DFT results

r2SCAN+rVV10 predicts that the (110) surface of Ra2Ir in Fm-3m has a surface energy of 0.60 J/m2. VASP (PBE+U) gives Ag(100)|MgO|MnO a work function of 2.87 eV, an ordering energy of 44.9 meV, a film's stress of -4.79 N/m and a work of separation of 0.411 J/m². DFT-r2SCAN gives ordered Cs<sub>0.6</sub>Li<sub>0.4</sub>F in I4/mmm, tetragonal a net magnetic moment of 0.00 μB/atom. the study of a defect (r2SCAN+rVV10, against HSE06's band edges) predicts that As<sub>Se</sub> in Cs<sub>3</sub>TaSe<sub>4</sub> in Pnma, orthorhombic has a defect's formation energy in mid-gap, under the growth that favours it of 1.07 eV, a peak energy of the acceptor's emission of 1.38 eV and a defect's classical barrier to capture of 1.17 eV. HSE06+D3 predicts that CdI2-type GeI2 in P-3m1 has a formation energy of -0.33 eV/atom. Experimentally, it has a formation enthalpy of -77.83 kJ/mol, or -0.2689 eV/atom (powder, 298 K, solution calorimetry). DFT-PBEsol gives Mo<sub>4</sub>TcP<sub>5</sub> in P-6m2, hexagonal a volume of 14.0 Å³/atom. DFT-PBE gives Pt<sub>2</sub>TiAl in Fm-3m, cubic a formation energy of -0.92 eV/atom. DFT-r2SCAN predicts that KNaMg2H6 in R32 has a density of 1.63 g/cm³ and a cohesive energy of 2.26 eV/atom. RPBE predicts that YTi<sub>6</sub>Rh<sub>3</sub> in Cmcm, orthorhombic (compare: mixture) has a band gap in RPBE of 0.00 eV. optB86b-vdW predicts that BaAs<sub>4</sub>O<sub>7</sub> in P6/mmm, hexagonal has a volume of 16.0 Å³/atom. DFT-r2SCAN predicts that KSbO<sub>2</sub> in C2/c, monoclinic has a density of 4.25 g/cm³, an energy above competing phases of -37 meV/atom and a cohesive energy of 3.92 eV/atom. DFT-r2SCAN predicts that K2H2TeO5 in P-1 has a density of 3.42 g/cm³, an energy above competing phases of 4 meV/atom and a cohesive energy of 3.69 eV/atom.